First-principles data

crystal & space group & system & functional & result & experimental value \\
\hline
AgNbO$_{3}$ & I4/mcm & - & DFT-r2SCAN & average volume per atom 12 Å3/atom & AgNbO3 (Pbcm): volume = 12.15 Å³/atom (292 K, diffraction) \\
BaCu$_{2}$O$_{2}$ & C222 & temperature: 300 & PET-MAD, anharmonic (SCPH), static frequency at 300 K (on a structure that the potential relaxed and DFT didn't) & static frequency of the lowest-lying zone-centre optic mode at 300 K by SCPH with a machine-learning interatomic potential 35 cm⁻¹ & - \\
ZrIrSi & Pnma & - & DFT-r2SCAN & ΔE$_{f}$ -1.2 eV/atom & - \\
MgPd & P4/mmm & - & r²SCAN, harmonic & lowest Γ-point optical phonon frequency (r2SCAN, negative if imaginary) 235 cm⁻¹; highest q = 0 phonon frequency from the analytic part of the r2SCAN dynamical matrix 252 cm⁻¹; lowest r2SCAN vibrational frequency among modes that double the unit cell (negative for an imaginary mode) 65 cm⁻¹; max. imag. phonon freq. (r2SCAN, listed as negative, 0 if none) 0 cm⁻¹; maximum phonon frequency (r2SCAN) 333 cm⁻¹; mode-averaged phonon frequency ω$_{avg}$ from the r2SCAN meta-GGA 183 cm⁻¹ & - \\
Sr2FeSnO5 & Ima2 & - & r²SCAN+U & ΔE$_{f}$ -2.4 eV/atom & - \\
hexagonal CsNiF$_{3}$ & - & - & r²SCAN+U+rVV10 & average volume per atom 17 Å3/atom & volume = 17.60 Å³/atom (diffraction) \\
FeZrCl$_{6}$ & P-31c & - & r²SCAN+rVV10 & maximum local magnetic moment 3.54 Bohr magnetons; volume magnetization μ$_{0M}$ 0.00 T; energy change from FM to the most stable non-FM ordering -1 meV per magnetic atom & - \\
Rb$_{2}$NiCl$_{6}$ & Fm-3m & - & DFT-r2SCAN & clamped-ion permittivity ε$_{∞}$ computed with the r2SCAN functional 3.86 & - \\